First-principles data

Hf5ZrN6 (P2/m), neutral N interstitial, 24-atom cell | PBEsol | max. displacement of host atoms 0.280 Å
LaNi2Si (R-3m) | r2SCAN | lattice parameter a 3.987 Å | c-axis lattice parameter 15.10 Å | theoretical density 6.815 g/cm^3 | average nearest-neighbor distance 2.509 Å | smallest interatomic separation 2.349 Å [measured: a = 4.026, c = 15.066 Å (293 K, diffraction)]
CdHgZn2P2BrCl (Cm) | r2SCAN | CBM effective mass 0.21 m_0
SrI2 (strontium iodide) (Pnma), (100) face, d_slab = 6.3 Å | PBE | computed band-gap energy 4.0 eV
TaTiC2 (P4/mmm), (110) face, d_slab = 4.4 Å | PBE | density of states N(E) averaged over approximately EF ± 0.2 eV 0.368 states/eV per atom
Ta2ZrN3 (P-6m2), Cl substituting for N (site 3 of 4), 16.7% Cl | PBE | density of states N(E) averaged over approximately EF ± 0.4 eV 0.561 states/eV per atom
alpha-lithium boron nitride | HSEsol | computed largest Eg near the Fermi energy 4.644 eV | computed electronic gap between occupied and empty levels 4.644 eV
ordered YTa0.5Nb0.5O4 (C2), neutral oxygen vacancy (V_{O}) (site 2 of 4), 24-atom simulation cell, with respect to the elemental phases | PBEsol (remark: doubtful: it includes the strain energy of another functional's geometry) | E_form 6.1 eV
ordered Sc0.5Al0.5N (R-3m), (11-20) face, d_slab = 9.1 Å | optB88-vdW | IP 4.1 eV
Sc2InN3 (P-3m1), substitutional carbon impurity at the nitrogen site (C_{N}) (next to 3 In and 3 Sc), substituted fraction x = 1/12 | PBE | computed largest Eg near the Fermi energy 0.821 eV | computed electronic gap between occupied and empty levels 0.000 eV
Ge2BiSbTe5 (Cm) | PBEsol | lattice parameter a 13.45 Å | b lattice parameter 6.059 Å | c-axis lattice parameter 9.516 Å | theoretical density 6.705 g/cm^3 | average nearest-neighbor distance 2.865 Å | conventional unit cell angle β 134.6 °
ordered InTe0.5Se0.25S0.25 (Cm), 2D sheet, 2L | HSE06 (remark: doubtful) | IP 5.4 eV
ordered Al0.25In0.75P0.25As0.75 (Pm) | PBE | modulus of rigidity (Hill average) 29.86 GPa | isotropic Young's modulus in the Voigt–Reuss–Hill (VRH) scheme 75.98 GPa | mixing enthalpy with respect to Pmm2 In4PAs3 and Pmm2 Al4PAs3 9.319 meV atom⁻¹ | Poisson's ratio νH in the Hill approximation 0.272 | Vickers hardness (empirical model) 4.508 GPa | longitudinal acoustic velocity (polycrystalline average) 4.458 km s⁻¹
NbP (niobium phosphide) (I4_1md) | PBEsol | lattice parameter a 3.320 Å | c-axis lattice parameter 11.29 Å | theoretical density 6.609 g/cm^3 | average nearest-neighbor distance 2.519 Å | smallest interatomic separation 2.519 Å [measured: a = 3.334, c = 11.378 Å (β, NbAs type), density 6.5 g/cm³ (tetragonal, 298 K)]
ordered Hf0.25Zr0.25Ti0.5Se2 (P3m1), substitutional phosphorus impurity at the selenium site (P_{Se}) (site 5 of 8), doped with 4.17% phosphorus | rev-vdW-DF2 | density of states N(E) averaged over approximately EF ± 0.4 eV 0.276 states/eV per atom
KO3Br (R3m) | HSE06@PBE | computed minimum vertical band gap 5.253 eV
periclase (magnesium oxide) | LDA | lattice parameter a 4.162 Å | theoretical density 3.714 g/cm^3 | average nearest-neighbor distance 2.081 Å | smallest interatomic separation 2.081 Å [measured: a = 4.213 Å (bulk), density 3.6 g/cm³ (periclase, 298 K)]
Mg2Cd2ZnHgTe6 (C2) | LDA | heat of formation -0.5 eV atom⁻¹
CoCuSn2 (P-3m1), (10-10) face, d_slab = 3.4 Å | PBE (remark: doubtful) | density of states N(E) averaged over approximately EF ± 0.2 eV 1.036 states/eV per atom
ordered YSc1.5Al0.5N3 (Cm), neutral nitrogen vacancy (V_{N}) (next to 1 Sc and 4 Y), 36-atom simulation cell, with respect to the elemental phases | PET-OMAD-S (machine-learned potential) | E_form 3.4 eV
CaCu5-type LaCu5 (P6/mmm) | r2SCAN | lattice parameter a 5.146 Å | c-axis lattice parameter 4.075 Å [measured: a = 5.169 Å (CaCu5 type)]
3C-silicon carbide (F-43m) | r2SCAN (remark: doubtful: it includes the strain energy of another functional's geometry) | heat of formation -0.4 eV atom⁻¹ [measured: formation enthalpy -65.3 kJ/mol (cubic, beta, 298.15 K)]
Cs2PdBr4 (cesium tetrabromopalladate(II)) (P4/mmm), substitutional tellurium impurity at the bromine site (Te_{Br}), substituted fraction x = 1/16 | PBEsol | computed largest Eg near the Fermi energy 0.388 eV | computed electronic gap between occupied and empty levels 0.153 eV
rock-salt LiCl (Fm-3m), (110) surface, 20.0 Å film | PBE | IP 6.8 eV
L12 Pt3Mn (Pm-3m), (111) face, d_slab = 9.1 Å | PBE | spin polarization near the Fermi level -1.25 % | largest local spin magnetic moment μ_spin 4.016 μ_B
PbSi2C3 (Imm2), (100) surface, 9.8 Å film | PBE+D3 | conduction band minimum below the vacuum level 4.8 eV
Cu3In2AlO6 (C2/m) | PBEsol | volume 12 Å³ per atom
PtSe2 (platinum diselenide), 2D sheet | PBE | IP 5.8 eV
ordered Cd0.5Mg0.5Cl2 (C2/m), 2D sheet, 5L | PBE0 | conduction band minimum below the vacuum level 3.1 eV
delta′-dititanium nitride, neutral nitrogen vacancy (V_{N}), Ti-rich limit, 30-atom supercell | PBEsol | E_form 0.5 eV
2H-tungsten diselenide, neutral interstitial lithium atom (Li_{i}), Se-rich limit, 24-atom supercell | LAK (remark: doubtful: it includes the strain energy of another functional's geometry) | E_form 0.3 eV
fcc La (Fm-3m) | RPBE | computed band-gap energy 0.0 eV [measured: band gap 0 eV (fcc, a metal, no gap)]